First-principles data

Within HSEsol, LaCuSTe (space group P21/c) (+1.5% biaxial strain in the (010) plane, other dimensions held) is found to have a computed smallest direct gap of 1.059 eV. Hf2VC3 (space group P21/m) was studied in DFT-PBE, where its volume equals 11 Å³ per atom. Zn3Ni3Ge2 (space group Pm) (+1.5% biaxial strain in the (001) plane, other dimensions held) was studied in DFT-PBEsol, where its mean distance to the nearest neighbour equals 2.522 Å, its shortest distance from Ni to its first shell of neighbours equals 2.516 Å and its longest distance from Ni to its first shell of neighbours equals 2.793 Å. rock-salt RbBr (space group Fm-3m) (-3% uniaxial strain along [001]) was studied in DFT (LDA), where its mean electron mass equals 0.35 electron masses. Within DFT-PBEsol, VSi5C6 (space group P3m1) (spins alternating (0001) planes) is found to have a density of 3.455 g/cm³ and a mean distance to the nearest neighbour of 1.892 Å. GeSi2 (space group C2/m) was studied in DFT-PBE, where its computed band gap equals 0.6 eV. HfW5Si9 (space group Fmm2) was studied in PET-OMat-S (machine-learned potential), where its volume equals 14 Å³ per atom. Within DFT-r2SCAN, Ti2NbCo8Cu (space group Pmm2) is found to have an energy of formation of 0.0 eV per atom. PdBr2 (space group C2/c) (+2.4% shear strain between [001] and [010]) was studied in DFT (LDA), where its energy relative to the unstrained cell equals 0.290 meV/atom and its shear stress equals 0.167 GPa. K2O (space group Fm-3m) was studied in DFT-PBEsol, where its shear modulus (Hill average) equals 14.17 GPa, its Young's modulus (Hill average) equals 36.92 GPa, its elastic constant C11 equals 67.43 GPa, its elastic constant C12 equals 13.01 GPa and its elastic constant C44 equals 8.86 GPa. Within DFT-PBE, MoSnO5 (space group Amm2) (at 10 GPa) (remark: doubtful) is found to have a density of states within about 0.2 eV of the Fermi level of 0.136 states/eV per atom. Within DFT-PBEsol, TiMg2SiO6 (space group R3) is found to have a hole mass (harmonic mean over directions) of 1.610 m_e. Within DFT-PBEsol, Al2YLaO6 (space group P4/mmm) (at 1.5 GPa) is found to have a volume of 10 Å³ per atom. orthorhombic tridymite (SiO2) (space group C2221) was studied in DFT-r2SCAN, where its volume equals 15 Å³ per atom. Experiment gives it a volume of 15.08 Å³/atom (diffraction). Within DFT-PBE, wurtzite CuCl (space group P63mc) (+1% uniaxial strain along [1-100]) is found to have a mean transverse strain of -0.392 %. GaBN2 (space group P3m1) was studied in GW (G₀W₀@PBE), where its computed band gap equals 4.8 eV.